WC-type VC, +2% isotropic strain within the (0001) plane by PBE => theoretical bandgap energy 0.00 eV [measured: unstrained VC (NaCl type, Fm-3m): band gap 0 eV (a metal, no gap)]
InAl$_2$N$_3$ [P3m1, #156], in the unit cell of InGa$_2$N$_3$ by GW (G0W0 from PBE) => theoretical bandgap energy 2.09 eV
ordered Ga$_{0.8}$Al$_{0.2}$N [I$\bar{4}$m2, #119] by HSE06 => theoretical bandgap energy 3.21 eV [measured: Ga0.8Al0.2N (alloy, P63mc): band gap 3.81 eV (film, photoluminescence peak)]
BiFeO$_3$ [R3m, #160], under an applied pressure of 16 GPa by r2SCAN => theoretical bandgap energy 0.00 eV
Ga2AlP2As [P3m1], +1% uniaxial strain along [1-100] by GW (G0W0 from PBE) => theoretical bandgap energy 1.97 eV
ordered NbAs$_{0.5}$P$_{0.5}$ [Cm, #8], uniaxial [100] strain of -4.5% by r2SCAN => theoretical bandgap energy 0.00 eV
elpasolite Rb$_2$NaScF$_6$ by r2SCAN => theoretical bandgap energy 7.76 eV
Al2GaInO6 [R3], +2% uniaxial strain along [0001], other dimensions held by vdW-DF-cx => theoretical bandgap energy 3.12 eV
LiAlO2 [P3m1] by PBE => theoretical bandgap energy 2.00 eV
ZnSiO$_3$ ilmenite by PBE => theoretical bandgap energy 3.57 eV
LiTaO3 [Cmcm] by r2SCAN => theoretical bandgap energy 4.20 eV [measured: LiTaO3 (R3c): band gap 4.7 eV]
Si$_3$Ge$_2$Sn [P3m1, #156], +2.4% isotropic strain within the (10$\bar{1}$0) plane by LAK => theoretical bandgap energy 0.00 eV